{"compound": "fluorite-type PtAl2", "space_group": "Fm-3m", "system": "-3.6% uniaxial strain along [001]", "experimental value": "unstrained PtAl2 (Fm-3m): volume 17.20 Å³/atom (diffraction)", "method": "HSE06", "mean atomic volume [Å³ per atom]": 17}
{"compound": "Zn-Al compound Zn3Al5", "space_group": "Cmmm, #65", "method": "PBEsol", "mean atomic volume [Å³ per atom]": 16}
{"compound": "Cd4 S1 Se2 Te1", "space_group": "P3m1, #156", "method": "PET-OMat-S (machine-learned potential)", "remark": "without LO-TO splitting", "top zone-centre optical mode [cm-1]": 257}
{"compound": "Mo1 Na2 O2 Te2", "space_group": "C2/c, #15", "method": "PBEsol", "lowest optical-branch frequency at the BZ center (negative for an imaginary mode) [cm-1]": 25.13}
{"compound": "Nb4TiCN4", "space_group": "P-6m2", "method": "PBEsol", "enthalpy of formation [eV/atom]": -1.2}
{"compound": "In2GaAlSb4", "space_group": "P-4m2", "method": "PBEsol", "modulus of rigidity (Hill average) [GPa]": 23.49, "Young's modulus (Voigt–Reuss–Hill average) [GPa]": 60.24, "elastic stiffness constant C11 [GPa]": 81.17, "elastic stiffness constant C12 [GPa]": 22.98, "elastic stiffness constant C13 [GPa]": 35.21, "elastic stiffness constant C33 [GPa]": 65.88}
{"compound": "Ag-Cu compound Ag2Cu3", "space_group": "R-3m, #166", "method": "EAM (force field)", "lowest optical-branch frequency at the BZ center (negative for an imaginary mode) [cm-1]": 17.73}
{"compound": "Ag2 Ba1 S2 Se2 Sn1", "space_group": "C2, #5", "system": "ε_biax = +1% in the (001) plane", "method": "PET-OMat-S+D3(BJ) (machine-learned potential)", "lowest optical-branch frequency at the BZ center (negative for an imaginary mode) [cm-1]": 40.32}
{"compound": "strontium thallium antimonide (SrTl2Sb2)", "space_group": "R-3m, #166", "method": "PBEsol", "enthalpy of formation [eV/atom]": -0.3}
{"compound": "lanthanum copper oxide (LaCuO2)", "space_group": "P63/mmc, #194", "system": "ε_biax = +1% in the (0001) plane", "method": "r2SCAN", "lattice parameter along the a axis [Å]": 3.882, "unit-cell edge length c [Å]": 11.22, "theoretical density [g/cc]": 5.318, "mean nearest-neighbour distance [Å]": 1.966, "shortest center-to-vertex distance in the O coordination polyhedron [Å]": 1.803, "distance from oxygen to the furthest atom in its first coordination sphere [Å]": 1.803}
{"compound": "Pt2 S2 Se4 Ti1", "space_group": "P3m1, #156", "method": "rVV10", "mean atomic volume [Å³ per atom]": 21}
{"compound": "lanthanum palladium telluride (LaPdTe)", "space_group": "P-6m2, #187", "method": "LDA", "density of electronic states g(E) within roughly 0.2 eV on either side of the Fermi level [states/eV per atom]": 0.843, "mean magnitude of the group velocity on the Fermi surface [10⁵ m/s]": 3.133}
{"compound": "BaZnCuSi", "space_group": "R3m", "method": "PBEsol", "direction-averaged ρλ [10⁻¹⁶ Ω m²]": 13.71, "(ρλ)_ab [10⁻¹⁶ Ω m²]": 11.16, "out-of-plane (c-axis) ρλ product [10⁻¹⁶ Ω m²]": 25.15, "ν_H": 0.281, "polycrystalline longitudinal sound velocity [km/s]": 4.154, "polycrystalline transverse sound velocity [km/s]": 2.292}
{"compound": "OsGa", "space_group": "Pm-3m", "system": "on the lattice of FeGa", "method": "r2SCAN+SOC", "density of electronic states g(E) within roughly 0.2 eV on either side of the Fermi level [states/eV per atom]": 0.601}
{"compound": "cesium beryllium arsenide (CsBe4As3)", "space_group": "P4/mmm, #123", "method": "r2SCAN", "enthalpy of formation [eV/atom]": -0.4}
{"compound": "Al5N2P3", "space_group": "Imm2", "system": "on the lattice of Al5N2As3", "method": "HSE06", "computed bandgap [eV]": 0.7}